Computed values

MnZnS2 (P3m1, No. 156) by DFT-LDA => magnetic moment 1.2 μB per atom
B2CTe, nanosheet, 2L, parallel orientation, B eclipsing B by rev-vdW-DF2 => D(E) averaged from about 0.2 eV below to about 0.2 eV above EF 0.329 states/eV per atom, binding energy per unit area between the two layers 0.622 J m⁻²
CoFeB2 (Pmn2_1, No. 31) by DFT (PBE) => E_form -0.4 eV per atom
InTe, nanosheet, bilayer, one layer rotated by 180°, Te at the hollow site by DFT-LDA => ionization energy 5.1 eV
Al2AsP (P4/mmm, No. 123), m/n superlattice, m = 1, n = 1 by PET-OMAD-S (machine-learned potential) => bulk modulus B 93 GPa
AgCo (P-6m2, No. 187) by DFT (PBEsol) => computed electronic band gap 0.0 eV
CoZrHfP (P-1, No. 2), m/n superlattice, m = 2, n = 2 by MACE-MPA-0 (machine-learned potential) => bulk modulus B 138 GPa
ZnSiO3 (C2/m, No. 12) by SevenNet-l3i5 (machine-learned potential) => E_form -2.1 eV per atom; vs experimental value: ZnSiO3 (phase not stated): formation enthalpy -1262 kJ/mol
Ag (Fm-3m, No. 225) by PET-OMAD-S (machine-learned potential) => V/N 17 Å³ per atom; vs experimental value: volume 17.05 Å³/atom (293 K, diffraction)
WMoN2 (P-6m2, No. 187), m/n superlattice, m = 4, n = 4 by PET-OMat-S (machine-learned potential) => E_form -0.4 eV per atom
TiZrBa2O6 (Pmm2, No. 25) by PBE0 => computed electronic band gap 4.6 eV; vs experimental value: TiZrBa2O6 (alloy, Pm-3m): band gap 3.3 eV (diffuse reflectance)
AlIn3PNSb2 (Pmm2, No. 25), m/n superlattice, m = 2, n = 2 by PET-OMAD-S (machine-learned potential) => E_form 0.0 eV per atom
BiLa4SbO4 (P4/mmm, No. 123), m/n superlattice, m = 1, n = 1 by DFT (PBEsol) => computed electronic band gap 0.0 eV
InGaS2, sheet, two layers, turned 180°, S over S by HSE06 hybrid DFT (remark: doubtful) => electron affinity 4.4 eV
Cu2PtNiCo4 (P2/m, No. 10), m/n superlattice, m = 1, n = 1 by DFT (PBE) => computed electronic band gap 0.0 eV
hexagonal diamond Si (P6_3/mmc, No. 194) by PET-OMat-S (machine-learned potential) => V/N 20 Å³ per atom; vs experimental value: Si (Fd-3m): volume 20.02 Å³/atom (298 K, diffraction)